DFT results

| crystal | symmetry | system | theory | remark | result | experiment |
|---|---|---|---|---|---|---|
| SiGeO4 | Cmmm | - | GGA-PBE | - | Debye temperature from elastic constants 880.7 K | - |
| ZrTaSi2 | P4/mmm | - | r²SCAN | - | heat of formation -0.38 eV atom⁻¹ | - |
| K₂TiF₆ (dipotassium hexafluorotitanate) | P3̄m1, No. 164 | - | GGA-PBEsol | without LO-TO splitting | top zone-centre optical mode 591 cm-1 | highest zone-centre phonon 614 cm⁻¹ (trigonal, powder, Raman and INS) |
| Sr₂Y₂Fe₄O₁₁ | Cmmm, No. 65 | - | PBE+U | - | volume 12.4 Å³ per atom | - |
| LaErPAs | R3m, No. 160 | +1% [0001] uniaxial strain | GGA-PBE | - | mean magnitude of the group velocity on the Fermi surface 1.210 10⁵ m/s; largest on-site spin moment 2.726 Bohr magnetons; E(ε) − E(0) 0.637 meV per atom; tension-positive uniaxial stress 0.775 GPa | - |
| ordered GaTe₀.₅Se₀.₅ | - | 2D sheet | LDA | doubtful | electron affinity (EA) 3.99 eV | - |
| ordered CsCl₀.₈I₀.₂ | P4/mmm, No. 123 | - | GGA-PBE | - | cell length a 10.21 Å; unit-cell edge length c 4.407 Å; calculated density 3.372 g/cm^3; average distance from each atom to its closest neighbor 3.566 Å | - |
| In2NAs | P3m1 | on the lattice of In2NP | GGA-PBE | - | average DOS within approximately ±0.2 eV of the Fermi level 0.162 states/eV per atom; mean magnitude of the group velocity on the Fermi surface 3.938 10⁵ m/s | - |
| PbSnPBi | R3m | at 2 GPa | GGA-PBE | - | relative volume change -7.662 % | - |
| GaSc₂N₃ | P3m1, No. 156 | - | WC | doubtful: it includes the strain energy of another functional's geometry | heat of formation -1.49 eV atom⁻¹ | - |
| FeCoNi | P2/m, No. 10 | - | WC | - | average DOS within approximately ±0.2 eV of the Fermi level 0.834 states/eV per atom; near-EF spin polarization -60.25 %; largest on-site spin moment 2.647 Bohr magnetons | - |
| InGaSSe | - | 2D sheet, -1.5% equibiaxial in-plane strain | LDA | doubtful | electron affinity (EA) 4.34 eV | - |
| PtFe₂ | P3̄m1, No. 164 | - | MACE-MPA-0 (machine-learned potential) | - | volume 13.7 Å³ per atom | - |
| ordered TiTe₁.₅S₀.₅ | - | 2D sheet | GGA-PBE | - | average DOS within approximately ±0.2 eV of the Fermi level 0.624 states/eV per atom | - |
| MoSeTe | - | 2D sheet | GGA-PBE | - | average in-plane Young's modulus Y2D 87.17 N/m | - |
| LiAg₃I₄ | C2/m, No. 12 | - | MACE-MPA-0 (machine-learned potential) | - | lowest zone-center optical phonon frequency (negative if imaginary) 16.90 cm-1 | - |
| ordered W₀.₅Mo₀.₅Te₂ | - | 2D sheet | GGA-PBEsol | - | heat of formation -0.18 eV atom⁻¹ | - |
| PtCuGe₂ | Pnnm, No. 58 | - | PET-OMat-S (machine-learned potential) | - | volume 16.8 Å³ per atom | - |
| TaNb4N5 | C2/m | at 15 GPa | r²SCAN | - | average DOS within approximately ±0.2 eV of the Fermi level 0.340 states/eV per atom | - |
| SnPbGe₂ | R3m, No. 160 | - | revPBE | - | computed E_gap 0.00 eV | - |
| cubic cadmium difluoride | - | -1.5% [110] uniaxial strain | PET-OMat-S (machine-learned potential) | - | E(ε) − E(0) 0.468 meV per atom; tension-positive uniaxial stress -0.766 GPa | - |
| ordered Ta₀.₅Nb₀.₅Ru | P4mm, No. 99 | under biaxial strain of +1.5% in the (110) plane | GGA-PBEsol | - | volume 15.8 Å³ per atom | - |
| SrCaAu₄As₄ | C2/m, No. 12 | - | GGA-PBEsol | - | calculated density 9.518 g/cm^3; average distance from each atom to its closest neighbor 2.661 Å; cell length a 10.85 Å; length of lattice vector b 4.442 Å; unit-cell edge length c 9.537 Å; interaxial angle β in the conventional cell 112.7 deg | - |
| HfNbN₂ | P4/mmm, No. 123 | - | GGA-PBEsol | - | cell length a 3.135 Å; unit-cell edge length c 4.440 Å; calculated density 11.39 g/cm^3; average distance from each atom to its closest neighbor 2.217 Å | - |